compound; space group; system; functional; remark; result; lab value
cubic ScAuZnAl; F-43m, cubic; -; PET-MAD-S 1.6 (machine-learned potential); -; volume 17.0 A^3/atom; -
tetragonal CaAgZnSi2; I-4m2, tetragonal; Si_Zn^{0}, supercell of 25 atoms; r2SCAN meta-GGA; -; "average displacement of first-nearest-neighbor atoms away from the defect site -0.053 Å; largest atomic shift in the host crystal 0.067 Å"; -
tetragonal IrPtSn4; P4/mmm, tetragonal; Cu_Ir, 1 of 4 replaced; v2-sregTM; doubtful; mean density of states in a window of roughly ±0.4 eV centred on E_F 0.333 states/eV per atom; -
orthorhombic Ti2VSi2Ge; Cmmm, orthorhombic; Va_Si^{0}, 36-atom supercell, referenced to the pure elements; GGA-PBEsol; -; formation energy 2.27 eV; -
orthorhombic CaMgSe2; Amm2, orthorhombic; -; r2SCAN meta-GGA; -; computed electronic band gap 2.61 eV; -
ScS; P63/mmc; (10-10) surface, 6.1 Å film; HISS; -; computed electronic band gap 0.00 eV; bulk ScS (Fm-3m): band gap = 0 eV (metallic, no gap)
Fe4Co3Ni; Pmmm; -; optB88-vdW; -; "mean density of states in a window of roughly ±0.4 eV centred on E_F 1.047 states/eV per atom; DOS spin polarization near E_F -69.41 %; maximum atom-resolved spin moment 2.657 Bohr magnetons"; -
orthorhombic Ru4BeSn7; Imma, orthorhombic; large pair separation; GGA-PBEsol; doubtful; pair binding energy (negative = bound) -0.138 eV; -
trigonal MgLaNi2P2; P-3m1, trigonal; -; PET-OMat-S (machine-learned potential); -; "stiffness matrix element C44 63.90 GPa; Voigt-Reuss-Hill Poisson ratio ν_VRH 0.277; aggregate compressional wave velocity V_P 5.608 km s⁻¹; transverse elastic wave velocity in the polycrystal 3.114 km s⁻¹; Debye characteristic temperature from elastic data 409.2 K"; -
AlSc2InN4; P2/m; -; PET-OMat-S (machine-learned potential); -; volume 11.2 A^3/atom; -
orthorhombic NaGaO2; Pna21, orthorhombic; (010) slab, d_slab = 3.6 Å; r2SCAN meta-GGA; -; electron affinity χ 2.86 eV; -
Mg9Si5; P63/m; In substituting for Si (site 3 of 3), 1 in 10; GGA-PBEsol; -; substitution energy E_sub 0.43 eV; -
orthorhombic Rh2Ge; Pnma, orthorhombic; (100) slab, d_slab = 10.8 Å; PET-OMat-S (machine-learned potential); -; surface energy 1.73 J/m²; -
rhombohedral Cd6ZnS4Se3; R3m, rhombohedral; Vac_Se^{0} (site 3 of 3), supercell of 42 atoms; HSE06 hybrid DFT; -; "computed widest DOS gap near the Fermi level E_F 1.711 eV; computed highest occupied to lowest unoccupied eigenvalue gap 1.711 eV"; -
Ag2MnAlS4; C2; -; GGA-PBEsol; -; net spin moment 0.50 μ_B/atom; -
monoclinic CdHg2STe2; C2, monoclinic; Cd_S^{0}, 24-atom supercell, referenced to the pure elements; MACE-MPA-0+D3(BJ) (machine-learned potential); -; formation energy 0.95 eV; -